Computed values

Measurements on ZrO2 (phase not stated) find a band gap of 5.8 eV (indirect). According to HSE06@PBE, polar orthorhombic zirconium(IV) oxide has a theoretical widest gap near the Fermi level of 5.919 eV and a theoretical gap between filled and empty levels of 5.919 eV.
According to HSEsol, a neutral Te vacancy (site 3 of 5) in MgCd3HgTe5 [Imm2] (30-atom cell) has a theoretical widest gap near the Fermi level of 1.345 eV and a theoretical gap between filled and empty levels of 1.345 eV.
At the PBE+D3(BJ) level, a chlorine-for-selenium substitution (site 3 of 3) in Ga$_3$InSe$_3$S [No. 156] (with 8.33% chlorine) (remark: doubtful: the moment doesn't fit the electron count, so bands are partly filled on this k-mesh) shows a theoretical widest gap near the Fermi level of 0.490 eV and a theoretical gap between filled and empty levels of 0.000 eV.
Measurements on undoped SiC (3C, F-43m) find a band gap of 2.36 eV (approximate). At the HSE06@PBE level, a neutral carbon-on-silicon antisite in 3C-carborundum [No. 216] (calculated in a cell of 54 atoms) shows a theoretical widest gap near the Fermi level of 2.258 eV and a theoretical gap between filled and empty levels of 2.258 eV.
Measurements on undoped AlN (P63mc) find a band gap of 6.23 eV (300 K). At the PBE level, a germanium-for-nitrogen substitution in w-aluminium nitride (doped at 1 in 24, biaxially strained by +2.4% in the (0001) plane) shows a theoretical widest gap near the Fermi level of 1.792 eV and a theoretical gap between filled and empty levels of 0.300 eV.
At the LDA level, CdZn3S3Se [R3m] shows a theoretical widest gap near the Fermi level of 1.230 eV and a theoretical gap between filled and empty levels of 1.230 eV.
Experiment gives undoped BaTiO3 (P4mm) a band gap of 3.2 eV. At the HSE06 level, a lanthanum-for-barium substitution in rhombohedral barium metatitanate (with 25% lanthanum) shows a theoretical widest gap near the Fermi level of 3.494 eV and a theoretical gap between filled and empty levels of 0.000 eV.
At the HSE06 level, a 2D slab of tungsten(IV) telluride shows a theoretical widest gap near the Fermi level of 1.806 eV and a theoretical gap between filled and empty levels of 1.806 eV.
At the r²SCAN level, a cadmium-for-gallium substitution (site 3 of 3) in Al$_4$Ga$_3$P$_7$ [No. 160] (substitution level 1/9) shows a theoretical widest gap near the Fermi level of 1.542 eV and a theoretical gap between filled and empty levels of 0.000 eV.
At the HSE06@PBE level, a zinc-for-calcium substitution in CaLu$_2$S$_4$ [No. 141] (substitution level 1/4) shows a theoretical widest gap near the Fermi level of 3.498 eV and a theoretical gap between filled and empty levels of 3.498 eV.
At the r²SCAN level, a neutral gallium-on-aluminum antisite (site 3 of 3) in Al$_5$GaN$_6$ [No. 146] (calculated in a cell of 48 atoms) shows a theoretical widest gap near the Fermi level of 4.101 eV and a theoretical gap between filled and empty levels of 4.101 eV.
At the HSE06@PBE level, a neutral beryllium vacancy in alpha-quartz beryllium difluoride (calculated in a cell of 27 atoms) shows a theoretical widest gap near the Fermi level of 6.611 eV, a theoretical gap between filled and empty levels of 2.656 eV, a net spin moment of the cell of 2 μB and a largest spin moment on one atom of 0.378 μB.
According to HSE06, a germanium-for-phosphorus substitution (site 1 of 2) in YLaP$_2$O$_8$ [No. 119] (with 25% germanium) has a theoretical widest gap near the Fermi level of 6.249 eV, a theoretical gap between filled and empty levels of 0.000 eV, a net spin moment of the cell of 1 μB and a largest spin moment on one atom of 0.167 μB.
At the vdW-DF2 level, a gallium-for-tin substitution (site 2 of 2) in Sn$_3$GeO$_8$ [No. 65] (substitution level 1/6) shows a theoretical widest gap near the Fermi level of 1.002 eV and a theoretical gap between filled and empty levels of 0.000 eV.
Experimentally, undoped NbN (Fm-3m) has a band gap of 0 eV (a metal, no gap). At the PBE level, neutral hydrogen in an interstitial position in niobium(III) nitride [No. 109] (calculated in a cell of 36 atoms) shows a theoretical widest gap near the Fermi level of 0.360 eV and a theoretical gap between filled and empty levels of 0.000 eV.
According to PBE, Zn2SSe [P3m1] has a theoretical widest gap near the Fermi level of 1.290 eV and a theoretical gap between filled and empty levels of 1.290 eV.